DFT results

- ScLuO3 [P3m1, #156]: MACE-MPA-0 (machine-learned potential) (remark: without LO-TO splitting) highest optical phonon frequency at Γ 519 cm^-1
- ordered GaTe0.25Se0.5S0.25 [P3m1, #156]: SevenNet-l3i5+D3(BJ) (machine-learned potential) (remark: without LO-TO splitting) highest optical phonon frequency at Γ 285 cm^-1
- GeSSe, atomically thin sheet: PBEsol (remark: without LO-TO splitting) highest optical phonon frequency at Γ 365 cm^-1
- AgI-IV: GFN1-xTB (tight binding) (remark: doubtful: it relaxed to a cell whose proportions differ from the given one's by over 8%; without LO-TO splitting) highest optical phonon frequency at Γ 136 cm^-1 [experiment: AgI (P63mc): highest zone-centre phonon 112 cm⁻¹ (nanostructure, Raman scattering)]
- t-ZrO2, (001) in-plane biaxial strain of -1%: PBEsol (remark: without LO-TO splitting) highest optical phonon frequency at Γ 658 cm^-1 [experiment: unstrained ZrO2 (tetragonal, P42/nmc): highest zone-centre phonon 648 cm⁻¹ (powder, Raman spectroscopy)]
- Ga2SiTe [P3m1], +2% biaxial strain in the (0001) plane: PBE+D3(BJ) (remark: without LO-TO splitting) highest optical phonon frequency at Γ 355 cm^-1
- LiInS2 [R3m, #160]: PET-OMat-S (machine-learned potential) (remark: without LO-TO splitting) highest optical phonon frequency at Γ 389 cm^-1 [experiment: LiInS2 (Pna21): highest zone-centre phonon 400.4 cm⁻¹ (single crystal, polarized infrared reflectivity fit)]
- ordered PbHf0.5Ti0.5O3 [Pmm2, #25]: PBEsol (remark: without LO-TO splitting) highest optical phonon frequency at Γ 725 cm^-1
- B2NP [P3m1]: PBE (remark: without LO-TO splitting) highest optical phonon frequency at Γ 954 cm^-1
- LiBiV4O12 [P-1, #2]: CHGNet 0.3.0+D3(BJ) (machine-learned potential) (remark: without LO-TO splitting) highest optical phonon frequency at Γ 812 cm^-1
- cubic WO3: PBEsol (remark: without LO-TO splitting) highest optical phonon frequency at Γ 564 cm^-1
- CsAgO [I4/mmm], -1% biaxial strain in the (001) plane: PET-MAD-S 1.6 (machine-learned potential) (remark: without LO-TO splitting) highest optical phonon frequency at Γ 496 cm^-1
- Mg2ZnO3 [P-3m1, #164], under uniaxial strain of -0.8% in the [0001] direction: PBEsol (remark: without LO-TO splitting) highest optical phonon frequency at Γ 613 cm^-1
- PbSnO3 [P4mm, #99], keeping the PbTiO3 lattice: PBE (remark: doubtful: it relaxed to a cell whose proportions differ from the given one's by over 8%; without LO-TO splitting) highest optical phonon frequency at Γ 686 cm^-1
- ordered Ba0.5Ca0.5SnO3 [P4/mmm, #123]: PBE (remark: without LO-TO splitting) highest optical phonon frequency at Γ 758 cm^-1
- ordered Li2Ge0.5Si0.5Se3 [Cm, #8]: PET-OMat-S (machine-learned potential) (remark: without LO-TO splitting) highest optical phonon frequency at Γ 450 cm^-1
- Cu2AuAl [Fm-3m, #225], at 2.5 GPa: PBEsol (remark: without LO-TO splitting) highest optical phonon frequency at Γ 250 cm^-1
- Zr8C3N5 [C2/m, #12], C2/m ordering, 54% unlike pairs: PET-OMat-S (machine-learned potential) (remark: without LO-TO splitting) highest optical phonon frequency at Γ 598 cm^-1
- ordered BaZr0.5Ti0.5O3 [P4mm, #99], (001) in-plane biaxial strain of -1.5%: PBEsol (remark: without LO-TO splitting) highest optical phonon frequency at Γ 802 cm^-1
- Heusler Ni2MnIn: PBE (remark: without LO-TO splitting) highest optical phonon frequency at Γ 215 cm^-1
- Cu3Zn3P4 [P-43m, #215]: PET-OMAD-S (machine-learned potential) (remark: without LO-TO splitting) highest optical phonon frequency at Γ 354 cm^-1
- D022 TiAl3 [I4/mmm, #139]: LDA (remark: without LO-TO splitting) highest optical phonon frequency at Γ 358 cm^-1
- Li4GeCS6 [Cm, #8]: PBE (remark: without LO-TO splitting) highest optical phonon frequency at Γ 932 cm^-1
- willemite-II Si3N4 [I-43d], +2% uniaxial strain along [111]: PBEsol (remark: without LO-TO splitting) highest optical phonon frequency at Γ 911 cm^-1 [experiment: unstrained Si3N4 (P63/m): highest zone-centre phonon 1047 cm⁻¹ (Raman)]
- WMo2N3 [P-3m1, #164]: PET-MAD-S 1.6 (machine-learned potential) (remark: without LO-TO splitting) highest optical phonon frequency at Γ 603 cm^-1
- HfZrNb2O8 [C222]: SevenNet-0 (machine-learned potential) (remark: without LO-TO splitting) highest optical phonon frequency at Γ 658 cm^-1
- Ta2Hf3Si [P63/mmc]: PET-OMat-S (machine-learned potential) (remark: without LO-TO splitting) highest optical phonon frequency at Γ 450 cm^-1
- CdCo3O4 [Pm-3m, #221]: PET-OMat-S (machine-learned potential) (remark: not the ground state; without LO-TO splitting) highest optical phonon frequency at Γ 526 cm^-1
- Zr2W3N5 [R-3m, #166]: PET-OMat-S (machine-learned potential) (remark: without LO-TO splitting) highest optical phonon frequency at Γ 538 cm^-1
- trirutile ZnTa2O6: PET-OMat-S (machine-learned potential) (remark: without LO-TO splitting) highest optical phonon frequency at Γ 853 cm^-1
- GaY2BN4 [Pm, #6]: PET-OMat-S (machine-learned potential) (remark: without LO-TO splitting) highest optical phonon frequency at Γ 1194 cm^-1
- ScInGa2O6 [P-3m1, #164]: LDA (remark: without LO-TO splitting) highest optical phonon frequency at Γ 689 cm^-1